Calculated properties

Crystal; Space group; Case; measured; Theory; Remark; Result
niobium disulfide; P63/mmc; freestanding sheet, 1-layer slab; -; PBE+D3(BJ); -; DOS within ~0.2 eV of EF 0.859 states/eV per atom
ε-Fe2N-type ditungsten carbide; -; point defect N_C (site 2 of 2), 1 of 9 replaced; -; LDA; doubtful: it includes the strain energy of another functional's geometry; substitution energy E_sub -1.03 eV
YSc2InN4; R3m; neutral point defect V_Y, 32-site supercell, all Δμ = 0 relative to the elemental phases; -; PBE; doubtful: it includes the strain energy of another functional's geometry; E_f 7.76 eV
TiSiO4; I-4m2; under -1.5% of biaxial strain in the (001) plane (on the ordered crystal's own axes); -; PBE; -; "lattice parameter a 5.538 Å; c-axis length 8.127 Å"
Ru2Ni; P-3m1; (11-20) slab, t_film = 3.9 Å; -; PBEsol; -; WF 4.45 eV
VSn2; Fddd; Sb substituting for Sn (site 2 of 2), 12.5% Sb; -; r²SCAN; -; DOS within ~0.4 eV of EF 0.608 states/eV per atom
NaCl-type yttrium antimonide; -; -; volume 29.28 Å³/atom (diffraction); PBEsol; -; mean atomic volume 28.6 A^3/atom
TiSnSi8C10; R3m; -; -; PBEsol0; doubtful: it includes the strain energy of another functional's geometry; mixing enthalpy with respect to R3m SnSi4C5 and R3m TiSi4C5 5.537 meV atom⁻¹
TiMoN2; P-6m2; point defect Sb_Mo, with 25% antimony; -; LDA (VWN); -; DOS within ~0.4 eV of EF 0.425 states/eV per atom
Ta3Mo; Fm-3m; -; -; PBE; -; "vt (polycrystal) 2.059 km/s; θD from the mean sound velocity 265.7 K"
zinc-blende indium phosphide; -; (110) slab, t_film = 6.2 Å; bulk InP (F-43m): band gap 1.35 eV (300 K); LDA; -; theoretical smallest direct gap 0.986 eV
Li4Fe4S4Te3Se; P3m1; -; -; PBE; -; "DOS within ~0.4 eV of EF 0.792 states/eV per atom; mixing enthalpy with respect to P3m1 LiFeSSe and P3m1 LiFeSTe -7.543 meV atom⁻¹"